Simulation summary

| Compound | Symmetry | System | experiment | Theory | Remark | Result |
|---|---|---|---|---|---|---|
| WSi4As2P4 | P2_1/m, monoclinic | - | - | rev-vdW-DF2 | - | density 4.27 g/cm³; energy relative to the most stable decomposition products 64 meV/atom; total DOS at the Fermi energy 0.05 per eV per atom |
| potassium magnesium telluride (K2Mg3Te4) | Pm, monoclinic | - | - | r²SCAN+rVV10 | - | total (electronic + ionic) dielectric constant 8.7 |
| CuAsTeSe | C2/m | (100) surface | - | r²SCAN+rVV10 | - | specific surface energy 0.13 J/m2 |
| SiO2S | R-3m | - | - | r2SCAN | - | density 2.52 g/cm³; energy relative to the most stable decomposition products 48 meV/atom; atomization energy per atom 5.54 eV atom⁻¹ |
| tin bismuth antimonide (SnBi2Sb2) | P-3m1, trigonal | - | - | r2SCAN | - | bulk modulus 36 GPa |
| lithium silver gallium sulfide (LiAgGa2S4) | I-4, tetragonal | - | - | TASK | - | theoretical min. direct gap minus Eg (TASK mGGA) 0.03 eV |
| TbGa3 intermetallic | P6_3/mmc, hexagonal | - | - | r2SCAN | 4f moments left out | net magnetic moment μ 0.00 μB per atom |
| ZnAl2As2Te | Cmc2_1, orthorhombic | - | - | r²SCAN+rVV10 | - | theoretical band gap 2.00 eV |
| barium lead selenide (BaPbSe2) | I4_1/amd, tetragonal | - | - | HSE06 | - | theoretical direct band gap 2.24 eV; theoretical band gap with SOC 1.52 eV |
| Gd3BiTi4O14 | P21 | - | - | r²SCAN+U | the magnetic order is undecided | largest site-resolved magnetic moment 6.86 μ_B; saturation magnetisation μ_0M_s 0.00 T; energetic preference for ferromagnetism over the lowest-lying alternative ordering -1 meV per magnetic atom |
| Mg3Ti4N7 | C2/m | - | - | r2SCAN | - | net magnetic moment μ 0.00 μB per atom |
| ordered CuSn0.5Si0.5S2 | P3_1, trigonal | - | - | HSE06 | - | theoretical direct band gap 2.49 eV; theoretical band gap with SOC 2.33 eV; density 4.10 g/cm³; energy relative to the most stable decomposition products 18 meV/atom |
| potassium platinum hafnium sulfide (K2Pt3HfS6) | R-3m, rhombohedral | (0001)-oriented surface | - | r²SCAN+rVV10 | - | specific surface energy 0.26 J/m2 |
| GeS2 | P4_2/nmc, tetragonal | - | - | r²SCAN+rVV10 | - | total (electronic + ionic) dielectric constant 8.5 |
| ZnGaON | P3m1, trigonal | - | - | HSE06 | - | theoretical band gap 2.65 eV |
| lanthanum magnesium nitride (La7Mg2N8) | P-3m1, trigonal | - | - | PBEsol | - | average volume per atom 17.0 Å3/atom |
| Cs2KBi intermetallic | P6_3/mmc, hexagonal | - | - | HSE06+D3 | - | average volume per atom 48.7 Å3/atom |
| iron molybdenum oxide (FeMoO3) | R3c, rhombohedral | - | - | r²SCAN+U | - | density 5.96 g/cm³; energy relative to the most stable decomposition products 27 meV/atom |
| yttrium nickel arsenide (YNiAs) | P6_3/mmc, hexagonal | - | - | PBEsol | - | density 6.98 g/cm³; energy relative to the most stable decomposition products -31 meV/atom; total DOS at the Fermi energy 0.37 per eV per atom |
| AgBiP2Se6 | R3 | - | AgBiP2Se6 (R-3): volume 25.30 Å³/atom (293 K, diffraction) | r2SCAN | - | average volume per atom 27.2 Å3/atom |
| ordered Hf0.5Ti0.5O2 | P2/c, monoclinic | - | Hf0.5Ti0.5O2 (Pbcn): density 7.21 g/cm³; Hf0.5Ti0.5O2 (orthorhombic, Pbcn): optical gap 3.42 eV (film, annealed, indirect allowed transition, XPS Hf:Ti 0.38:0.62, optical absorption) | HSE06 | - | theoretical direct band gap 5.02 eV; theoretical band gap with SOC 4.98 eV; density 7.29 g/cm³; energy relative to the most stable decomposition products 27 meV/atom |
| magnesium zinc nickel oxide (MgZnNi3O8) | R-3m, rhombohedral | - | - | HSE06 | - | theoretical band gap 2.47 eV |
| zinc gallium oxide (Zn3Ga9O16) | P-4m2, tetragonal | - | - | r2SCAN | - | enthalpy of formation -1.97 eV atom⁻¹ |
| MgInSe2 | P4/mmm | - | - | isotropic Eliashberg theory in r²SCAN | - | superconducting transition temperature from isotropic Eliashberg theory 3.0 K |